Simulation summary

Compound  Symmetry  Method  Result  experiment
Ba5GeBi2  Pnma  r²SCAN+rVV10  main component V$_{zz}$ of the EFG tensor at Ge 4.84 ×10²¹ V/m²; electric field gradient asymmetry η at the germanium nucleus 0.63; unsigned quadrupole coupling constant (QCC) of Ge 22.9 MHz; Ge NQR frequency ν$_{NQR}$ (highest line) 3.69 MHz; main component V$_{zz}$ of the EFG tensor at Bi 10.4 ×10²¹ V/m²; electric field gradient asymmetry η at the bismuth nucleus 0.85  -
orthorhombic SrGeO$_3$  P2$_1$2$_1$2$_1$  r²SCAN with spin–orbit coupling  r²SCAN bandgap including SOC 4.30 eV  SrGeO3 (cubic perovskite, Pm-3m): band gap = 2.8 eV
trigonal AgTaTeO$_6$  P$\bar{3}$1c  r²SCAN shifted to the HSE06 gap  theoretical absorption onset energy minus bandgap 0.22 eV; threshold energy for direct absorption of 10 per micrometer 4.63 eV; 589 nm absorption coefficient due to k-conserving transitions 0.00 per μm; ideal solar conversion efficiency of a 0.5 micron thick PV cell without phonon-assisted absorption 10.6 %  -
C14H12MnN2O4S  P-1  r²SCAN+rVV10  electron effective mass 9.30 mₑ  -